Q: What does DFT (LDA) give for Al2Ga2P3As in P3m1?
A: The theoretical min. direct gap is 1.274 eV.

Q: What does B1WC give for Cs3NaS4 in Immm?
A: The theoretical min. direct gap is 2.810 eV.

Q: What does DFT-HSE06 give for KCN in Cc (at 1 GPa)?
A: The theoretical min. direct gap is 6.834 eV and the median optical transition energy is 11.86 eV.

Task: estimate the DFT-HSE06 result for Pb4SnS2Se3 in R-3m (+2% biaxial strain in the (0001) plane).
Answer: theoretical min. direct gap 0.677 eV

Q: What does HSE06+D3(BJ) give for CSe2 in C2/c?
A: The theoretical min. direct gap is 2.543 eV, the GH is 3.96 GPa, the Young's modulus (Voigt–Reuss–Hill average) is 10.03 GPa and the Voigt-Reuss-Hill Poisson ratio ν_VRH is 0.268.

Q: What does HSE12 give for cyclododecasulfur (S) (+0.8% biaxial strain in the (010) plane)?
A: The theoretical min. direct gap is 3.737 eV.

Task: estimate the LC-ωPBE result for SrSiVSbO8 in P3.
Answer: theoretical min. direct gap 10.32 eV

Q: What does r²SCAN0 give for Ba2YInAg2S2Se4 in C2/m?
A: The theoretical min. direct gap is 2.316 eV.

Task: estimate the DFT-HSE06 result for Ba2BiNbO6 in P-1.
Answer: theoretical min. direct gap 3.115 eV
As measured, Ba2BiNbO6 (double perovskite, R-3) has a smallest direct gap of 3.24 eV (film, UV-vis transmission and reflection).

Q: What does r²SCAN+D3(BJ) give for PbH3Br in Cmc21 (at 7.5 GPa)?
A: The theoretical min. direct gap is 3.176 eV.

Task: estimate the TASK result for AgAlS2 in P3m1 (+3% shear strain between [1-100] and [0001]).
Answer: theoretical min. direct gap 3.169 eV
As measured, unstrained AgAlS2 (I-42d) has a band gap of 3.13 eV (single crystal, room-temperature gap).

Task: estimate the DFT-PBEsol result for gamma-TaNO (+1.6% biaxial strain in the (100) plane, other dimensions held).
Answer: theoretical min. direct gap 2.312 eV
When unstrained TaNO (C2/m) is measured, the smallest direct gap is 2.59 eV (powder, optical).

Q: What does HSE06+D3(BJ) give for Ag2HfCl6 in R-3?
A: The theoretical min. direct gap is 4.711 eV.

Task: estimate the WC result for β-tridymite SiO2 in P63/mmc.
Answer: theoretical min. direct gap 5.652 eV
Experiment gives SiO2 (P42/mnm) an optical gap of 8.75 eV (single crystal, 290 K, optical absorption threshold).

Task: estimate the TASK result for NaTaO2 in R3m.
Answer: theoretical min. direct gap 2.379 eV

Task: estimate the DFT-PBEsol result for W2AlInO8 in Cm.
Answer: theoretical min. direct gap 1.042 eV